formula, space group, case, theory, remark, result, experiment
Hf3ZrS8 (hafnium zirconium sulfide), C2/m, -, vdW-DF-cx, -, theoretical E_gap 0.71 eV, -
NbSi2C3, R3, "substitutional phosphorus on the carbon site (site 2 of 4), 1 out of 12", r2SCAN, -, average DOS within approximately ±0.4 eV of the Fermi level 0.282 states/eV per atom, -
Hg6S3Se2Te, P3m1, "neutral sulfur antisite on the selenium site (site 1 of 2), 36-site supercell, all Δμ = 0 relative to the elemental phases", PBE, -, formation energy E_f 0.17 eV, -
K2Te (potassium telluride), Fm-3m, -, PET-MAD-S 1.6+D3(BJ) (machine-learned potential), -, cell volume per atom 43.9 A^3/atom, volume = 46.50 Å³/atom (diffraction)
Ga2NP(11-20) surface, P3m1, t_film = 5.3 Å, PBE, -, EA 4.31 eV, -
AlGaCl6 (aluminum gallium chloride), C2, "two-dimensional crystal, 2L", PBE+D4, -, EA 4.15 eV, -
AgF2 (silver fluoride), P2_1/c, "two-dimensional crystal, 1L nanosheet", LDA, -, average DOS within approximately ±0.2 eV of the Fermi level 0.828 states/eV per atom, -
zinc-blende HfC, F-43m, -, PET-MAD-S 1.6 (machine-learned potential), -, bulk elastic modulus 148 GPa, HfC (Fm-3m): bulk modulus = 241 GPa (298 K)
ZnSe (zinc selenide), -, "neutral lithium in an interstitial position, Se-rich case, periodic cell with 32 atoms", PBE+D3(BJ), -, formation energy E_f 0.48 eV, -
Au, -, "neutral oxygen in an interstitial position, 27 atoms/cell", PBE, doubtful, average DOS within approximately ±0.4 eV of the Fermi level 0.341 states/eV per atom, -
PbTe (lead telluride), -, "slab cut parallel to the (010) plane, ~8 Å thick, outermost Te replaced by Se", HSEsol, -, theoretical E_gap 0.91 eV, -
Ti-Pt compound TiPt8, I4/mmm, "(001)-oriented surface, t_film = 7.9 Å", r2SCAN, -, average DOS within approximately ±0.2 eV of the Fermi level 0.940 states/eV per atom, -
Sr3In6PbAs5 (strontium indium lead arsenide), P3, dopants far apart, PBEsol, doubtful, pair interaction energy E_int (negative values indicate attraction) -0.247 eV, -
PdTe2 (palladium telluride), P-3m1, "(10-10)-oriented surface, t_film = 10.5 Å", r²SCAN+rVV10, doubtful: it includes the strain energy of another functional's geometry, surface energy γ 0.54 J m-2, -
InGa3Se4 (indium gallium selenide), Cm, -, HSE06@PBE, -, theoretical lowest direct band-gap energy E_dir 1.407 eV, -
B20 OsSi, -, "neutral silicon vacancy, 32 atoms/cell", PBE, doubtful, total spin moment per cell 0.443 Bohr magnetons; maximum atom-resolved spin moment 0.123 Bohr magnetons, -
Sc4AlN5 (scandium aluminum nitride), Immm, "(010)-oriented surface, t_film = 4.4 Å", RPBE, -, ionization energy 3.14 eV, -
Ir-Co-Ni compound IrCo2Ni, Pmmm, -, r2SCAN, not the ground state, net magnetic moment μ 1.38 μB per atom, -
In2GaAl2P5 (indium gallium aluminum phosphide), R3m, -, PBE, -, cell volume per atom 23.0 A^3/atom, -
β-Sn3N4(0001) surface, -, t_film = 6.9 Å, HSEsol, -, theoretical E_gap 0.90 eV, "bulk Sn3N4 (γ, spinel, Fd-3m): band gap = 1.55 eV"
In2BSb3, Imm2, "(100) surface, 4.2 Å film", PBEsol, -, ionization energy 4.76 eV, -
MoSeS, C2/m, "two-dimensional crystal, 2L", PBE+D3(BJ), -, direction-averaged hole mass m_h (harmonic mean) 1.203 m_0, -
MgCuAl2, Cmcm, "Li substituting for Mg, 1 in 12", r²SCAN+D3(BJ)-ATM, doubtful: it includes the strain energy of another functional's geometry, substitutional energy -0.03 eV, -
BaSrHf2O6, Cmmm, -, PBE, doubtful, ΔH_f -3.39 eV/atom, -
NaCl (sodium chloride), -, "slab cut parallel to the (001) plane, ~14 Å thick, outermost Na replaced by Li", PBEsol, -, ionization energy 7.16 eV, -
NbP, I41md, "(110) surface, 14.2 Å film", PBE, -, ionization energy 3.91 eV, -
HfGe5N8, I-4, "neutral nitrogen vacancy (next to 2 Ge and 1 Hf), 28 atoms/cell", PBEsol, -, mean outward NN displacement Δr around the defect -0.177 Å; maximum host-atom displacement 0.314 Å, -
Ge2SeTe(010) surface, Cm, t_film = 4.0 Å, r2SCAN, -, theoretical lowest direct band-gap energy E_dir 1.357 eV, -
GaIn2SeS3, P3m1, "substitutional antimony on the indium site (6-fold site), 1 out of 8", r²SCAN+D3(BJ), -, average DOS within approximately ±0.4 eV of the Fermi level 0.355 states/eV per atom, -
CSi3(11-20) surface, P3m1, t_film = 6.7 Å, LDA, -, theoretical E_gap 0.18 eV, -
LiSb, P4/mmm, "Au substituting for Li, 1 in 16", rev-vdW-DF2, doubtful, average DOS within approximately ±0.4 eV of the Fermi level 0.356 states/eV per atom, -
Li2HfF6 (lithium hafnium fluoride), P-31m, "neutral interstitial hafnium, 27 atoms/cell", PBE, -, theoretical widest DOS gap near the Fermi level E_F 4.224 eV; theoretical HOMO-LUMO energy gap ΔE_HL 0.573 eV, -